We ran r2SCAN+rVV10 on monoclinic Mg3Mn2V2O8 (space group C2/m) and found that its density is 4.57 g/cm³, its energy above competing phases is 85 meV/atom and its cohesive energy is 5.56 eV/atom. When hexagonal FeIrSi (space group P-62m) is calculated with r2SCAN, the largest atomic moment is 2.94 μB, the magnetisation is 0.85 T, the size of the spin polarisation at Fermi level is 63 % and the lead of parallel spins over the best other order is 62 meV per magnetic atom. We ran a study of an altermagnet's splitting in HSE06 (with r2SCAN+rVV10's k-mesh correction) on orthorhombic TlBiCu2O4 (space group Imm2) (remark: from a coarse k-mesh) and found that its mean altermagnetic splitting in HSE06 is 0.024 eV. When orthorhombic Mg4Ni5Si3 (space group Amm2) is calculated with r2SCAN, the density is 5.01 g/cm³, the energy above competing phases is 22 meV/atom, the cohesive energy is 4.10 eV/atom and the states at Fermi level is 0.45 per eV per atom. When Ag3MnV2O8 (space group P-1) is calculated with r2SCAN+U, the volume is 12.9 Å³/atom. We ran r2SCAN on T-YTaO4 and found that its formation energy is -3.55 eV/atom. In the lab, YTaO4 (M' monoclinic, P2/c) shows a formation enthalpy of -2067 kJ/mol (powder, 298 K, oxide melt solution calorimetry with literature oxide enthalpies). We ran r2SCAN on MnCoP2 (space group Pmn21) and found that its volume is 11.3 Å³/atom. When Mg5BeN4 (space group Pm) is calculated with r2SCAN, the volume is 11.4 Å³/atom. When Ba8PdTe5O24 (space group R3m) is calculated with r2SCAN, the largest atomic moment is 1.26 μB and the magnetisation is 0.04 T. When orthorhombic Cs2Zn3PbSb4 (space group C222) is calculated with r2SCAN, the net magnetic moment is 0.00 μB/atom. We ran r2SCAN on hexagonal Zr5Bi3 (space group P6_3/mcm) and found that its formation energy is -0.40 eV/atom. When monoclinic CsRb2YBr6 (space group C2/c) is calculated with r2SCAN+rVV10, the density is 3.66 g/cm³, the energy above competing phases is 21 meV/atom and the cohesive energy is 3.67 eV/atom. When Li3W2N4 (space group R-3m) is calculated with r2SCAN, the density is 8.98 g/cm³, the cohesive energy is 5.21 eV/atom and the states at Fermi level is 0.20 per eV per atom. When trigonal Ta3MnFe2 (space group P-3m1) is calculated with PBE, the largest atomic moment is 1.09 μB, the magnetisation is 0.24 T, the size of the spin polarisation at Fermi level is 68 % and the lead of parallel spins over the best other order is 13 meV per magnetic atom. When Si9Sb (space group P2/m) is calculated with r2SCAN+rVV10, the net magnetic moment is 0.00 μB/atom. When monoclinic HgZn2Cl6 (space group C2/m) (gap: HSE06, wavelength: 589, thickness: 500) is calculated with r2SCAN+rVV10 with independent particles and HSE06's gap, where absorption reaches 1 per μm (remark: by direct transitions alone, 0.45 eV above the indirect gap), the photon energy at which absorption reaches 1 per μm is 4.69 eV.